Formula	Symmetry	System	Functional	Remark	Cell volume per atom [Å^3/atom]	measured
tetrabromomethane	I-42m	under 3 GPa	LDA	-	22.7	CBr4 (C2/c) at ambient pressure: volume 31.88 Å³/atom (diffraction)
Mo5TaTi	Fmm2	-	HSE06	-	15.8	-
C12H14N4O2	P21/c	-	r2SCAN+D3(BJ)	-	8.6	volume 9.33 Å³/atom (288 K, diffraction)
AgIn2Au6	C2/m	-	r²SCAN	-	18.5	-
SrNiPdGaSi	Pma2	-	PBEsol	-	17.5	-
ZrRuMnAl	F-43m	-	PBEsol	-	14.8	-
rhombohedral elemental bismuth	-	+0.75% [11-20] uniaxial strain	r²SCAN	-	36.7	unstrained Bi (R-3m): volume 35.38 Å³/atom (diffraction)
Mg2Ca3Ge4	C2/m	-	r²SCAN	-	23.3	-
HgCdSe2	P4/mmm	-	HSE06	-	23.3	-
Nb2CN	P-3m1	biaxially strained by -0.75% in the (10-10) plane	r²SCAN	-	10.8	-
Al6Te7Se	Pm	-	rev-vdW-DF2	-	26.5	-
GaNb4C2P	P-6m2	-	MACE-MPA-0 (machine-learned potential)	-	14.3	-
In4CdAl3La4Mg4	P-43m	-	r2SCAN+SOC	-	25.4	-
Zn2CdSTe2	C222	biaxially strained by -1% in the (001) plane	PBEsol	-	23.7	-
SnH3Br	Cmc21	-	MACE-MPA-0+D3(BJ) (machine-learned potential)	doubtful: it relaxed to a cell whose proportions differ from the given one's by over 8%	19.3	-
InNi2PdSb	P3m1	biaxially strained by +2% in the (0001) plane	PBEsol	-	16.5	-
Pb5Se4Te	Immm	-	PET-OMat-S (machine-learned potential)	-	31.1	-
C2HgN2S2	Cmce	-	rev-vdW-DF2	-	19.3	C2HgN2S2 (C2/m): volume 20.12 Å³/atom (diffraction)
Mg6RhPt5	Cmmm	-1.5% uniaxial strain along [010]	BEEF-vdW	-	16.0	-
Zn5Hg2Te7	I-4m2	-	Stillinger-Weber (force field)	-	29.8	-
hexagonal zirconium ruthenium phosphide	-	biaxially strained by -1% in the (11-20) plane	r²SCAN	-	15.1	-
NbLa2LiO6	R3	-	BEEF-vdW	-	13.0	-
CaMg6La	P-6m2	-	MACE-MPA-0 (machine-learned potential)	-	27.1	-
elemental nitrogen	P-1	under 3 GPa	rev-vdW-DF2	-	15.0	-